First-principles data

ordered W0.25Mo0.75S2 (space group Imm2), +2.4% biaxial strain in the (010) plane by PBE+D3(BJ) => cell parameter a 3.226 Å, cell parameter along the b axis 23.97 Å, cell length c 5.588 Å, density ρ 5.595 g/cc, mean nearest-neighbour distance 2.417 Å, minimum distance from S to its nearest neighbors 2.413 Å
ordered Sn0.25Si0.75 (space group P-4m2) by GFN1-xTB (tight binding) (remark: without LO-TO splitting) => highest phonon wavenumber at q = 0 (without LO–TO splitting) 455 cm⁻¹
Sn2Si3Ge5 (space group C2), -3% uniaxial strain along [100] by DFT (PBEsol) => cell parameter a 12.44 Å, cell parameter along the b axis 5.821 Å, cell length c 8.901 Å, density ρ 4.854 g/cc, mean nearest-neighbour distance 2.432 Å, minimum distance from Sn to its nearest neighbors 2.602 Å
BaCaHf2O6 (space group Pm) by DFT (PBEsol) => V/N 14.1 A^3/atom
In3GaP3As (space group Pmm2), +2.4% biaxial strain in the (001) plane by HSE06@PBE => computed smallest valence-to-conduction band gap at the same k-point 1.029 eV
PbTiO2Se (space group P4/mmm) by DFT-LDA => frequency of the lowest Γ-point optical mode (negative values denote imaginary frequencies) -300.7 cm⁻¹
Ti3V2CN4 (space group R3m), at 6 GPa by GFN1-xTB (tight binding) => V/N 8.3 A^3/atom
Ge2VSbSe5 (space group P3m1) by HSE03 => largest on-site spin moment 2.017 Bohr magnetons
TbCoCd4 (space group P-62m) by DFT (PBE) => heat of formation -0.08 eV/atom
Fe9PtPd2 (space group P4/mmm) by EAM (force field) => frequency of the lowest Γ-point optical mode (negative values denote imaginary frequencies) 76.64 cm⁻¹
MgHf2O5 (space group Cmcm) by SevenNet-0 (machine-learned potential) => heat of formation -3.36 eV/atom
Y2Sc2InN5 (space group C2/m) by DFT-LDA => V/N 12.4 A^3/atom
ordered TaAs0.5P0.5 (space group Imm2) by vdW-DF-C09 => V/N 16.4 A^3/atom
ordered Zr0.75Ti0.25Mn2 (space group P3m1) by DFT (PBE) => largest on-site spin moment 1.330 Bohr magnetons
tetragonal tungsten silicide (space group I4/mmm) by MACE-MPA-0 (machine-learned potential) (remark: without LO-TO splitting) => highest phonon wavenumber at q = 0 (without LO–TO splitting) 407 cm⁻¹; vs measured: WSi2 (I4/mmm): highest zone-centre phonon 450 cm⁻¹ (film, Raman scattering)
SnBrI, two-dimensional structure, on the lattice of PbBrI by PBE+D3(BJ) (remark: doubtful) => conduction band minimum below the vacuum level 3.94 eV
YPbCo3O7 (space group Cm) by PBE+U => largest on-site spin moment 2.930 Bohr magnetons
AlInGa2Sb4 (space group Pm), +1.6% biaxial strain in the (001) plane, other dimensions held by DFT (PBE) (remark: doubtful: the k-mesh, or the interpolation on it, may be too coarse) => mean nearest-neighbour distance 2.740 Å, minimum distance from In to its nearest neighbors 2.861 Å, maximum distance from In to its first-shell neighbors 2.880 Å
ZnHgSTe (space group R3m) by DFT (PBE) (remark: without LO-TO splitting) => highest phonon wavenumber at q = 0 (without LO–TO splitting) 285 cm⁻¹
PbSi2Ge3 (space group C2221) by MACE-MPA-0 (machine-learned potential) => V/N 24.6 A^3/atom
Al4P2AsSb (space group Pmm2), +1.5% uniaxial strain along [100], other dimensions held by DFT (PBE) => mean nearest-neighbour distance 2.464 Å, minimum distance from Al to its nearest neighbors 2.431 Å, maximum distance from Al to its first-shell neighbors 2.647 Å
ZnCdSi2O6 (space group Cm), -1.5% biaxial strain in the (010) plane by DFT (PBEsol) => computed band-gap energy 1.64 eV
Cr2MoN3 (space group Immm) by r2SCAN meta-GGA (remark: doubtful) => density of states N(E) averaged over approximately E_F ± 0.2 eV 0.280 states/eV per atom, DOS spin polarization near E_F -8.29 %, largest on-site spin moment 2.357 Bohr magnetons
InGaAlN3 (space group P3m1), +2.4% uniaxial strain along [0001] by DFT (PBEsol) => energy relative to the unstrained structure 6.316 meV/atom, uniaxial normal stress (compression negative) 7.021 GPa
ordered Ge0.75Si1.25C (space group P3m1), at 4.5 GPa by DFT (PBE) (remark: doubtful: the k-mesh, or the interpolation on it, may be too coarse) => volume change -5.385 %
GeTa2C2Sn (space group P3m1), +1% biaxial strain in the (0001) plane by r2SCAN meta-GGA => density of states N(E) averaged over approximately E_F ± 0.2 eV 0.504 states/eV per atom
Mn2FeCo (space group P4/mmm) by PBE+rVV10L => computed band-gap energy 0.00 eV
AlBP2 (space group Pmm2) by rSCAN => average electron effective mass 0.42 mₑ
Fe2PtNi5 (space group P4/mmm) by PET-OMat-S (machine-learned potential) => Hill shear modulus 93.93 GPa, E_VRH 225.2 GPa, elastic stiffness c11 203.9 GPa, elastic stiffness c12 83.13 GPa, elastic stiffness c13 86.92 GPa, elastic stiffness c33 198.6 GPa
rock-salt lead monoselenide (space group Fm-3m) by PET-OMAD-S (machine-learned potential) => K_0 48 GPa; vs measured: bulk modulus 50 GPa
SnGeHf2O6, two-dimensional structure, +1.5% biaxial strain in its plane by r2SCAN meta-GGA (remark: doubtful) => valence band maximum below the vacuum level 6.17 eV
ε-FeSi (space group P213) by DFT (PBEsol) => frequency of the lowest Γ-point optical mode (negative values denote imaginary frequencies) 216.5 cm⁻¹